We ran PET-OMat-S (machine-learned potential) on cubic MoMnFeAl in F-43m, no. 216 and found that its enthalpy of formation is -0.23 eV atom⁻¹. We ran PBEsol on orthorhombic Cu3Se2 in Cmcm, no. 63 and found that its enthalpy of formation is -0.06 eV atom⁻¹. Experiment gives Cu3Se2 (P-421m) a formation enthalpy of -94.6 kJ/mol (powder, 298.15 K, EMF). When monoclinic PtNi3Ge2Si2 in Pm, no. 6 is calculated with MACE-MPA-0 (machine-learned potential), the enthalpy of formation is -0.43 eV atom⁻¹. We ran BEEF-vdW on tetragonal Ag4Ga in I-42m, no. 121 and found that its enthalpy of formation is 0.11 eV atom⁻¹. We ran PET-OMat-S (machine-learned potential) on rhombohedral ordered Mg0.25Cd0.75S0.25Te0.75 in R3m, no. 160 and found that its enthalpy of formation is -0.58 eV atom⁻¹. We ran vdW-DF2 on tetragonal Sn3CoNi12 in P4/mmm, no. 123 (remark: doubtful: it includes the strain energy of another functional's geometry) and found that its enthalpy of formation is 0.08 eV atom⁻¹. We ran WC on orthorhombic Sr2V2O7 in Cmcm, no. 63 (remark: doubtful: it includes the strain energy of another functional's geometry) and found that its enthalpy of formation is -2.89 eV atom⁻¹. We ran optB86b-vdW on orthorhombic MgLa3N in Pmmm, no. 47 and found that its enthalpy of formation is -0.64 eV atom⁻¹.